Calculated properties

With DFT (r2SCAN), we obtain for Mg₂YNi₂ (I4/mmm, #139) a lattice parameter along the a axis of 3.993 Å, a c-axis length of 11.43 Å, a mass density of 4.643 g cm⁻³ and a mean NN distance of 2.563 Å.
Calculations on Li₂SOH₂ (Pmn2₁, #31) with DFT (PBEsol) yield a lattice parameter along the a axis of 5.508 Å, a unit-cell parameter b of 4.554 Å, a c-axis length of 5.141 Å, a mass density of 1.647 g cm⁻³ and a mean NN distance of 1.440 Å.
Calculations on In3GaAl2N6 (P3m1) with hybrid DFT (HSE06) yield a lattice parameter along the a axis of 3.325 Å, a c-axis length of 16.34 Å, a mass density of 5.862 g cm⁻³ and a mean NN distance of 1.974 Å.
Calculations on KBeP (P6₃/mmc, #194) with DFT (r2SCAN) yield a lattice parameter along the a axis of 3.739 Å, a c-axis length of 10.30 Å, a mass density of 2.105 g cm⁻³ and a mean NN distance of 2.560 Å.
With hybrid DFT (HSE06), we obtain for KF (Fm-3m) (+1.6% biaxial strain in the (111) plane) a lattice parameter along the a axis of 5.409 Å, a mass density of 2.440 g cm⁻³, a mean NN distance of 2.705 Å, a minimum first-shell distance around F of 2.705 Å, a distance from fluorine to the furthest atom in its first coordination sphere of 2.705 Å and an out-of-plane strain ε⊥ for the (111) orientation of -1.466 %. In the lab, unstrained KF (B1, Fm-3m) shows a density of 2.49 g/cm³. In the lab, unstrained KF (rock-salt, Fm-3m) shows a = 5.34 Å (powder X-ray diffraction).
With DFT (r2SCAN), we obtain for Mg5S3SeTe (Imm2) a lattice parameter along the a axis of 4.176 Å, a unit-cell parameter b of 4.176 Å, a c-axis length of 29.07 Å, a mass density of 2.779 g cm⁻³, a mean NN distance of 2.513 Å and a minimum first-shell distance around Te of 2.736 Å.
With DFT (r2SCAN), we obtain for MnPd₂PtO₆ (Cmmm, #65) a lattice parameter along the a axis of 7.129 Å, a unit-cell parameter b of 9.926 Å, a c-axis length of 3.175 Å, a mass density of 8.260 g cm⁻³, a mean NN distance of 2.006 Å and a minimum first-shell distance around O of 1.947 Å.
Calculations on Rh2O3(II)-type gallium(III) oxide ((010) biaxial strain, ε = -0.5%) with hybrid DFT (HSE06) yield a lattice parameter along the a axis of 7.312 Å, a unit-cell parameter b of 5.009 Å, a c-axis length of 5.080 Å, a mass density of 6.691 g cm⁻³, a mean NN distance of 1.932 Å and a minimum first-shell distance around Ga of 1.923 Å. Measurements on unstrained Ga2O3 (hexagonal) find a density of 6440 kg/m³.
With DFT (r2SCAN), we obtain for ε-bismuth(III) oxide ((100) biaxial strain, ε = -1.5%) (remark: doubtful: two programs disagree under PBEsol) a lattice parameter along the a axis of 5.211 Å. When Bi2O3 (Pccn) is measured, a = 4.955, b = 12.73, c = 5.585 Å (293 K, diffraction, on the paper's own axes).
Calculations on Al₃BN₂P₂ (P4̄m2, #115) (at 8 GPa) with DFT (r2SCAN) yield a lattice parameter along the a axis of 3.272 Å, a c-axis length of 9.164 Å, a mass density of 3.076 g cm⁻³, a mean NN distance of 1.925 Å, a minimum first-shell distance around N of 1.899 Å and a distance from nitrogen to the furthest atom in its first coordination sphere of 1.913 Å.
With DFT (r2SCAN), we obtain for ordered SnS₀.₂Se₀.₆Te₀.₂ (R3m, #160) (uniaxially strained by +1.5% along [0001]) a lattice parameter along the a axis of 4.248 Å, a c-axis length of 54.65 Å, a mass density of 5.775 g cm⁻³, a mean NN distance of 2.882 Å, a minimum first-shell distance around Se of 2.866 Å and a distance from selenium to the furthest atom in its first coordination sphere of 3.247 Å.
With DFT (r2SCAN), we obtain for Ti₃Fe₂Zn (P4/mmm, #123) (at 2.5 GPa) a lattice parameter along the a axis of 2.951 Å, a c-axis length of 9.173 Å, a mass density of 6.667 g cm⁻³, a mean NN distance of 2.560 Å, a minimum first-shell distance around Ti of 2.532 Å and a distance from titanium to the furthest atom in its first coordination sphere of 2.951 Å.